Simulation summary

PBE+D3 gives trigonal Se (P3221) a single-crystal elastic constant C33 of 87.08 GPa, a single-crystal elastic constant C44 of 26.29 GPa and a polycrystalline Poisson's ratio ν (Hill average) of 0.214. In the lab, it shows a C33 of 83.6 GPa (at room temperature, on a single crystal), a C44 of 18.3 GPa (single crystal) and a Poisson's ratio of 0.27 (trigonal, isotropic value calculated from elastic data).
DFT (r2SCAN) gives tetragonal HfO2 a single-crystal elastic constant C33 of 318.1 GPa, a single-crystal elastic constant C44 of 18.09 GPa and a polycrystalline Poisson's ratio ν (Hill average) of 0.356. Experiment gives HfO2 (phase not stated) a Poisson's ratio of 0.2.
PBEsol+D3(BJ) gives rutile GeO2 (P4_2/mnm) a single-crystal elastic constant C33 of 497.6 GPa, a single-crystal elastic constant C44 of 133.1 GPa, a polycrystalline Poisson's ratio ν (Hill average) of 0.360, a longitudinal wave velocity of the polycrystalline aggregate of 7.029 km/s, a speed of sound (shear waves, polycrystal) of 3.287 km/s and an elastic-constant Debye temperature TD of 519.2 K. As measured, GeO2 (P42/mnm) has a C33 of 599.4 GPa (rutile structure, 298 K), a C44 of 161.5 GPa (rutile structure, 298 K), a Poisson's ratio of 0.26 (tetragonal), a longitudinal speed of sound of 8.56 km/s (rutile, 298 K), a transverse speed of sound of 4.9 km/s (rutile, 298 K) and a Debye temperature of 870 K (tetragonal).
DFT (LDA) predicts that CdI2 (R-3m) has a single-crystal elastic constant C33 of 26.32 GPa and a single-crystal elastic constant C44 of 7.50 GPa.
DFT-PBE gives NaCuSc2Te4 (P4/mmm) a single-crystal elastic constant C33 of 113.6 GPa, a single-crystal elastic constant C44 of 18.70 GPa, a polycrystalline Poisson's ratio ν (Hill average) of 0.290, a longitudinal wave velocity of the polycrystalline aggregate of 3.961 km/s, a speed of sound (shear waves, polycrystal) of 2.154 km/s and an elastic-constant Debye temperature TD of 241.9 K.
DFT (r2SCAN) predicts that Ba2NbZrO6 (P4/mmm) has a single-crystal elastic constant C33 of 325.8 GPa and a single-crystal elastic constant C44 of 84.84 GPa.
BLYP gives Cu2GaN2I (I-4m2) a single-crystal elastic constant C33 of 109.0 GPa and a single-crystal elastic constant C44 of 18.98 GPa.
DFT-PBE gives L10 PtPd a single-crystal elastic constant C33 of 258.5 GPa and a single-crystal elastic constant C44 of 73.18 GPa.
DFT (r2SCAN) gives CaSnO2 (P4mm) a single-crystal elastic constant C33 of 28.77 GPa and a single-crystal elastic constant C44 of 2.13 GPa.
PBE+D3(BJ) predicts that wurtzite CuCl (P63mc) has a single-crystal elastic constant C33 of 86.01 GPa, a single-crystal elastic constant C44 of 7.68 GPa, a polycrystalline Poisson's ratio ν (Hill average) of 0.431, a longitudinal wave velocity of the polycrystalline aggregate of 3.981 km/s, a speed of sound (shear waves, polycrystal) of 1.386 km/s and an elastic-constant Debye temperature TD of 175.4 K. When CuCl (sphalerite, F-43m) is measured, the Debye temperature is 240 K (300 K). When CuCl (zincblende, F-43m) is measured, the Poisson's ratio is 0.396 (Hill average from single-crystal stiffnesses, ultrasonic pulse), the longitudinal speed of sound is 3.512 km/s (Hill average from single-crystal stiffnesses, ultrasonic pulse) and the transverse speed of sound is 1.456 km/s (Hill average from single-crystal stiffnesses, ultrasonic pulse).
DFT-PBE gives Cd2ZnTe3 (I-4m2) a single-crystal elastic constant C33 of 51.26 GPa, a single-crystal elastic constant C44 of 20.97 GPa, a polycrystalline Poisson's ratio ν (Hill average) of 0.319, a longitudinal wave velocity of the polycrystalline aggregate of 3.262 km/s, a speed of sound (shear waves, polycrystal) of 1.683 km/s and an elastic-constant Debye temperature TD of 173.3 K.
DFT-PBEsol gives MoZrN2 (P-6m2) a single-crystal elastic constant C33 of 435.3 GPa, a single-crystal elastic constant C44 of 149.6 GPa, a polycrystalline Poisson's ratio ν (Hill average) of 0.303, a longitudinal wave velocity of the polycrystalline aggregate of 7.651 km/s, a speed of sound (shear waves, polycrystal) of 4.070 km/s and an elastic-constant Debye temperature TD of 614.4 K.